Simulation summary

According to DFT-r2SCAN, a neutral manganese vacancy (V_{Mn}) (site 2 of 5) in Mn14FeCo in P4/mmm, tetragonal (periodic cell with 32 atoms) (remark: doubtful: the cell may not be fully relaxed) has a mean outward shift of the defect site's first shell of neighbours of 0.003 Å and a largest shift of a host atom of 0.060 Å. As measured, undoped Ca3WO6 (P21/c) has a band gap of 3.6 eV (powder, diffuse reflectance). At the DD-r2SCANH level, a bromine-on-oxygen substitution (Br_{O}) (site 2 of 2) in tricalcium tungstate in R-3, rhombohedral (1 of 24 replaced) shows a computed widest gap near the Fermi level of 3.363 eV, a computed gap between filled and empty levels of 2.611 eV, a net spin moment of the cell of 1 μB and a largest spin moment on one atom of 0.501 μB. According to MS-B86bl, a sodium-on-molybdenum substitution (Na_{Mo}) in WC-type molybdenum mononitride (1 of 27 replaced) (remark: doubtful: it includes the strain energy of another functional's geometry) has a substitution energy of -0.69 eV. According to DFT-HSE06, the (010) face of TiRuO3 in P21/m, monoclinic (11.0 Å slab) has a computed band gap of 1.71 eV. According to DFT-r2SCAN, Sr3PtSn3 in P-1 has a density of states within about 0.4 eV of the Fermi level of 0.401 states/eV per atom. At the HSE12s+SOC level, the (11-20) face of CaAl2Si2-type BaMg2As2 in P-3m1, trigonal (11.2 Å slab) shows an ionization energy of 4.29 eV. According to WC, Lu2Cu2SrPbSe6 in Amm2, orthorhombic (remark: doubtful) has a hole mass (harmonic mean over directions) of 1.393 m_e. At the optB88-vdW level, the (001) surface of Zr4Al in I4/m (8.5 Å film) shows a density of states within about 0.2 eV of the Fermi level of 1.256 states/eV per atom. According to PET-OMat-S (machine-learned potential), Fe5Sb3As in Imm2 has a volume of 16.0 Å³/atom. At the DFT-r2SCAN level, the (10-11) face of Rh3Sn4 in R-3m, rhombohedral (3.5 Å slab) shows a work function of 4.48 eV. At the DFT-r2SCAN level, La4AgZn2Al in R-3m, rhombohedral shows a lattice constant a of 5.351 Å, a lattice constant c of 26.29 Å, a density of 6.277 g/cm³, a mean distance to the nearest neighbour of 3.252 Å and a shortest distance between two atoms of 3.225 Å. According to HSE03, the (100) face of Zn2Ga2Al3 in C2/m, monoclinic (5.7 Å slab) has a computed band gap of 0.00 eV.